formula  space group  system  method  remark  result  experiment
rhombohedral TiZrZn$_{2}$O$_{6}$  R3, no. 146  -  SevenNet-l3i5+D3(BJ) (machine-learned potential)  -  atomic volume 11 Å^3/atom  -
cubic MgK<sub>2</sub>ZnF<sub>6</sub>  #225  -  RPA@r2SCAN  -  heat of formation -3.2 eV/atom  -
MgSc2Sn  P4/mmm  -  PET-OMat-S (machine-learned potential)  -  compression modulus 64 GPa  -
monoclinic Tl$_{2}$SrBa$_{2}$AsP$_{3}$  Cm, no. 8  -  HSE06  -  heat of formation -0.7 eV/atom  -
monoclinic Al$_{2}$TaTi  P2/m, no. 10  -  PET-OMat-S (machine-learned potential)  -  heat of formation -0.1 eV/atom  -
trigonal GaInAs$_{2}$  P3m1, no. 156  -  AM05  doubtful: it includes the strain energy of another functional's geometry  heat of formation -0.2 eV/atom  -
rhombohedral C$_{3}$Si$_{4}$Ge$_{7}$  R3m, no. 160  -  PBEsol  -  heat of formation 0.5 eV/atom  -
TiGeO4  I-4m2  -2.4% biaxial strain in the (001) plane  PBEsol  -  lowest ω$_{opt}$(Γ) (< 0 if imaginary) 190.4 cm^-1; lattice thermal conductivity (κ$_{xx}$ + κ$_{yy}$ + κ$_{zz}$)/3 at 300 K 16.66 W/mK; phonon thermal conductivity along the c-axis at 300 K 10.49 W/mK  -
FeAl  Imma  at 2 GPa  AM05  -  atomic volume 12 Å^3/atom  FeAl (Pm-3m) at ambient pressure: volume 12.32 Å³/atom (diffraction)
orthorhombic CdZn$_{3}$Cu$_{2}$Ru$_{2}$  Fmmm, no. 69  (001) in-plane biaxial strain of +2%  SevenNet-0 (machine-learned potential)  -  lowest ω$_{opt}$(Γ) (< 0 if imaginary) 43.09 cm^-1  -
VTiSi  I4/mmm  -  PBEsol  -  intrinsic resistivity at 300 K 39 micro-ohm cm  -
rhombohedral Al$_{6}$GaN$_{4}$As$_{3}$  R3m, no. 160  -  SCAN+rVV10  -  theoretical bandgap 0.0 eV  -
infinite-layer NiLaO$_{2}$  -  -  HSE03  -  total magnetic moment per atom 0.2 μB/atom  -
tetragonal GaPt$_{2}$Mg  P4/mmm, no. 123  -  HSE06  -  atomic volume 15 Å^3/atom  -
tetragonal Al$_{4}$NP$_{2}$Sb  P-4m2, no. 115  +1.6% equibiaxial strain in (110), other strain components zero  HSE06  -  lowest ω$_{opt}$(Γ) (< 0 if imaginary) 74.37 cm^-1  -
InCu2SiS4  I-42m  -  HSEsol+SOC  -  DOS within ~0.2 eV of E$_{F}$ 0.214 states/eV per atom  -
cubic BiCaNa  F-43m, no. 216  -  PBEsol  doubtful  ε$_{s}$ 12  -
K3MgCdBiO6  C2  -  HSE06  -  average Cd-site bond length (6 nearest neighbors) 2.342 angstrom  -
trigonal SnGe$_{3}$  P3m1, no. 156  -3% uniaxial deformation along [11-20]  PBEsol  -  DOS within ~0.2 eV of E$_{F}$ 0.105 states/eV per atom; elastic strain energy 6.955 meV per atom; tension-positive uniaxial stress -2.857 GPa  -
orthorhombic AlGa$_{2}$InAs$_{4}$  Pmm2, no. 25  (001) in-plane biaxial strain of +0.8%  r2SCAN  -  atomic volume 24 Å^3/atom  -
trigonal Hf$_{3}$C$_{2}$F  P-3m1, no. 164  -  r2SCAN  -  lowest ω$_{opt}$(Γ) (< 0 if imaginary) 45.18 cm^-1  -
orthorhombic HgCu$_{2}$GeSe$_{2}$Te$_{2}$  Fmm2, no. 42  -  PBEsol  -  atomic volume 25 Å^3/atom  -
monoclinic Ta$_{4}$CN$_{3}$  Pm, no. 6  -  MACE-MPA-0 (machine-learned potential)  -  compression modulus 284 GPa  -
trigonal LaLi$_{2}$AgP$_{2}$  P-3m1, no. 164  +3% uniaxial deformation along [0001]  evGW0@r2SCAN  -  theoretical lowest direct bandgap 0.687 eV  -